DFT results

We ran DFT-r2SCAN on Sc2SeS2 (Immm) and found that its bulk elastic modulus is 61 GPa.

We ran r2SCAN+rVV10 on monoclinic CeCuBr₆ (#12) and found that its hole mass along an axis tilted 3° from [101̄] is 2.1 m₀, its hole mass along an axis tilted 4° from [101] is 32 m₀ and its effective mass of holes in the b direction is 39 m₀.

We ran DFT-r2SCAN on tetragonal Cu₅SiSb (#123) and found that its reflectivity for light of wavelength 450 nm is 53 %, its reflectivity for light of wavelength 550 nm is 40 %, its reflectivity for light of wavelength 633 nm is 33 % and its reflectivity for light of wavelength 650 nm is 33 %.

We ran DFT-r2SCAN on hexagonal Sc₂Ni₃Al (#194) (remark: metallic, and in good metals electrons carry most of the heat) and found that its K/μ is 2.12, its longitudinal wave speed c_L is 6.27 km s⁻¹, its shear wave velocity is 3.37 km s⁻¹, its mean sound velocity v_m is 3.77 km s⁻¹, its T_D is 462 K and its minimum lattice thermal conductivity is 1.2 W/(m·K).

We ran DFT-r2SCAN on rhombohedral KTi₂V₃O₁₂ (#167) and found that its volume is 15.2 Å3/atom.

We ran DFT-r2SCAN on orthorhombic Co₅RhAl₆ (#65) and found that its C11 is 359 GPa, its C12 is 56.2 GPa, its C13 is 109 GPa, its C22 is 359 GPa, its C23 is 109 GPa and its C33 is 328 GPa.

We ran DFT-r2SCAN on CaCo2CP (Cmcm) and found that its electron occupation of the 3d subshell per cobalt atom is 7.9, its centroid of the occupied Co 3d PDOS (E_F = 0) is -2.49 eV, its electron occupation of the 2p subshell per carbon atom is 3.3, its centroid of the occupied C 2p PDOS (E_F = 0) is -4.09 eV, its electron occupation of the 3p subshell per phosphorus atom is 3.9 and its centroid of the occupied P 3p PDOS (E_F = 0) is -4.79 eV.

We ran r2SCAN+rVV10 on trigonal SrCd₂Sb₂ (#164) and found that its ∂E_g/∂p is 46.2 meV/GPa, its calculated band-gap deformation potential dE_g/d ln V is -2.05 eV, its calculated a_V (lowest direct gap) is -2.32 eV and its incompressibility K is 44.3 GPa.

When cubic MgZrAg₂ (#225) is calculated with DFT-r2SCAN (remark: metallic, and in good metals electrons carry most of the heat), the K/μ is 2.70, the longitudinal wave speed c_L is 4.54 km s⁻¹, the shear wave velocity is 2.26 km s⁻¹, the mean sound velocity v_m is 2.54 km s⁻¹, the T_D is 283 K and the minimum lattice thermal conductivity is 0.71 W/(m·K).

We ran DFT-r2SCAN on Ti₂InN MAX phase and found that its avg. Bader charge (Ti) is 1.41 e, its avg. Bader charge (In) is -0.87 e and its avg. Bader charge (N) is -1.95 e.

We ran DFT-r2SCAN on Ag2O (Cmcm) and found that its volume is 15.7 Å3/atom. Measurements on Ag2O (Pn-3m) find a volume of 17.50 Å³/atom (diffraction).

When tetragonal Gd₂Zr₂O₅Se₂ (#139) is calculated with DFT-r2SCAN, the effective mass of electrons is 1.00 m₀.

We ran DFT-HSE06 on trigonal Sr₃Mn₂Cu₂P₄ (#164) and found that its calculated minimum direct energy gap is 1.51 eV.

When CoNi4Ru (C2/m) is calculated with DFT-r2SCAN, the electron occupation of the 3d subshell per cobalt atom is 7.7, the centroid of the occupied Co 3d PDOS (E_F = 0) is -2.95 eV, the electron occupation of the 3d subshell per nickel atom is 8.8, the centroid of the occupied Ni 3d PDOS (E_F = 0) is -2.25 eV, the electron occupation of the 4d subshell per ruthenium atom is 7.4 and the centroid of the occupied Ru 4d PDOS (E_F = 0) is -3.07 eV.

When monoclinic CaAg₃Au₂ (#12) is calculated with DFT-r2SCAN, the PDOS(E_F) of calcium 3d orbitals per eV per atom of Ca is 0.29, the PDOS(E_F) of silver 4d orbitals per eV per atom of Ag is 0.035 and the PDOS(E_F) of gold 5d orbitals per eV per atom of Au is 0.050.

When trigonal Cs₃PbCd₂Cl₉ (#164) is calculated with r2SCAN+rVV10, the effective mass of holes in the a–b plane is 0.72 m₀ and the effective hole mass along the crystallographic c axis is 0.82 m₀.

When monoclinic CaMgSi₂O₆ (#15) is calculated with DFT-r2SCAN, the avg. Bader charge (Ca) is 1.61 e, the avg. Bader charge (Mg) is 1.77 e, the avg. Bader charge (Si) is 3.33 e and the avg. Bader charge (O) is -1.67 e.

We ran DFT-r2SCAN on Zr2ZnB2 (Cmmm) and found that its reflectivity for light of wavelength 450 nm is 44 %, its reflectivity for light of wavelength 550 nm is 47 %, its reflectivity for light of wavelength 633 nm is 46 % and its reflectivity for light of wavelength 650 nm is 46 %.

When orthorhombic FeTaSe₃ (#36) is calculated with r2SCAN+rVV10, the ρλ along the worst axis is 590 ×10⁻¹⁶ Ω m².

We ran DFT-r2SCAN on monoclinic Y₄PtBi (#11) and found that its C11 is 90.4 GPa, its C12 is 29.5 GPa, its C13 is 45.2 GPa, its C22 is 87.6 GPa, its C23 is 43.3 GPa and its C33 is 122 GPa.

When trigonal Mn₂PS₆ (#162) is calculated with r2SCAN+rVV10, the maximum spin moment within an atomic sphere is 2.70 μ_B.

When monoclinic AgHfVO₅ (#15) is calculated with r2SCAN shifted to the HSE06 gap, the 589 nm index of refraction with vibration direction approximately normal to (100) is 2.10, the index of refraction along b at a wavelength of 589 nm is 2.16 and the refractive index at 5° from [001] at a wavelength of 589 nm is 2.19.

When pseudobrookite CoTi₂O₅ is calculated with r2SCAN+U, the zz component of the Co electric-field-gradient tensor in its principal axis system is 4.96 ×10²¹ V/m², the EFG asymmetry (Co) is 0.69, the magnitude of e²qQ/h at the Co site is 50.4 MHz, the highest-frequency Co NQR line is 10.2 MHz, the zz component of the Ti electric-field-gradient tensor in its principal axis system is 1.81 ×10²¹ V/m² and the EFG asymmetry (Ti) is 0.60.

We ran r2SCAN+rVV10 on monoclinic CuSe₂O₅ (#15) and found that its bulk elastic modulus is 31 GPa.

We ran r2SCAN+rVV10 on Cs2TaI2Cl4 (I4/mmm) and found that its μ_0M is 0.038 T.

We ran DFT-r2SCAN on orthorhombic GdAl (#63) (remark: metallic, and in good metals electrons carry most of the heat) and found that its K/μ is 1.47, its longitudinal wave speed c_L is 4.36 km s⁻¹, its shear wave velocity is 2.61 km s⁻¹, its mean sound velocity v_m is 2.88 km s⁻¹, its T_D is 298 K and its minimum lattice thermal conductivity is 0.64 W/(m·K).

We ran DFT-HSE06 on monoclinic YSiF₇ (#4) and found that its calculated energy band gap is 10.18 eV.

When triclinic C₁₃H₄F₅N (#2) is calculated with r2SCAN+rVV10 shifted to the HSE06 gap, the 589 nm refractive index along an indicatrix axis inclined at 37° to b is 1.50, the principal refractive index at 589 nm (33° from a) is 2.13 and the refractive index at 18° from [001] at a wavelength of 589 nm is 2.56.

We ran r2SCAN+U on orthorhombic TmFeO₃ (#62) and found that its bulk elastic modulus is 200 GPa.

We ran DFT-r2SCAN on tetragonal Ca₄Mg₃Ag (#123) and found that its density of states at the Fermi energy is 0.79 per eV per atom.

When tetragonal LaYAgZn (#99) is calculated with DFT-r2SCAN, the electron occupation of the 5d subshell per lanthanum atom is 2.5, the centroid of the occupied La 5d PDOS (E_F = 0) is -1.55 eV, the electron occupation of the 4f subshell per lanthanum atom is 0.1, the centroid of the occupied La 4f PDOS (E_F = 0) is -1.10 eV, the electron occupation of the 4d subshell per yttrium atom is 2.3 and the centroid of the occupied Y 4d PDOS (E_F = 0) is -1.84 eV.

When monoclinic ordered Rb₃AuI₁.₅Cl₀.₅ (#12) is calculated with r2SCAN+rVV10, the mean atoms-in-molecules (AIM) basin volume for Rb is 29.9 Å³, the mean atoms-in-molecules (AIM) basin volume for Au is 53.4 Å³, the mean atoms-in-molecules (AIM) basin volume for I is 62.2 Å³ and the mean atoms-in-molecules (AIM) basin volume for Cl is 42.5 Å³.